Calculated properties

When a (110)-oriented Mg<sub>4</sub>MnPd<sub>5</sub> surface [P4/mmm, No. 123] (8.5 Å film) is calculated with HSE06 (remark: not the ground state), the work function φ is 3.97 eV.
We ran optB88-vdW on NbSnSe<sub>4</sub> [C2/m, No. 12] and found that its mean atomic volume is 25.8 Å^3/atom.
We ran vdW-DF-cx on a Bi substitutional on Ca in SrCa<sub>2</sub>As<sub>2</sub> [P-3m1, No. 164] (1 in 12) (remark: doubtful: the moment doesn't fit the electron count, so bands are partly filled on this k-mesh) and found that its M<sub>tot</sub> per cell is 0.562 μB and its maximum local spin moment is 0.153 μB.
When a neutral missing Te atom (next to 3 Sb) in ScSbSeTe<sub>2</sub> [C2/m, No. 12] (30-atom cell) is calculated with r2SCAN+D3(BJ), the D(E) averaged from about 0.4 eV below to about 0.4 eV above E<sub>F</sub> is 0.201 states/eV per atom.
We ran r2SCAN+SOC on a (100)-oriented Ta<sub>2</sub>WB<sub>2</sub> surface [P4/mbm, No. 127] (18.2 Å film) and found that its D(E) averaged from about 0.2 eV below to about 0.2 eV above E<sub>F</sub> is 0.315 states/eV per atom.
We ran GAM on a (010)-oriented Cs<sub>2</sub>Pb<sub>2</sub>STe<sub>2</sub> surface [C2/m, No. 12] (13.1 Å film) (remark: doubtful: it includes the strain energy of another functional's geometry) and found that its surface energy γ is 0.19 J m-2.
We ran PBEsol on Cu2MnGeS4 [I-42m] (remark: doubtful: the moment doesn't fit the electron count, so bands are partly filled on this k-mesh) and found that its D(E) averaged from about 0.4 eV below to about 0.4 eV above E<sub>F</sub> is 0.158 states/eV per atom, its spin polarisation in the vicinity of the Fermi level is 24.55 % and its maximum local spin moment is 3.990 μB. As measured, Cu2MnGeS4 (Pmn21) has an ordered moment of 4.3 μB (for Mn, neutron diffraction).
We ran HSE06 on a neutral missing Al atom in Ga<sub>3</sub>AlN<sub>2</sub>As<sub>2</sub> [Pm, No. 6] (32-atom cell) and found that its D(E) averaged from about 0.4 eV below to about 0.4 eV above E<sub>F</sub> is 0.113 states/eV per atom.